Calculated properties

1. Cu4Zn3 in Immm, at 7.5 GPa: r²SCAN+rVV10 volume 11.6 Å³/atom
2. K2Zr2O5 in C2/m: DFT-r2SCAN volume 18.4 Å³/atom [measured: K2Zr2O5 (Pnna): volume = 15.36 Å³/atom (diffraction)]
3. NbRh4Al5 in P4/mmm: DFT (LDA) volume 13.5 Å³/atom
4. MgZnSnAl2 in I4mm: DFT-PBEsol volume 20.3 Å³/atom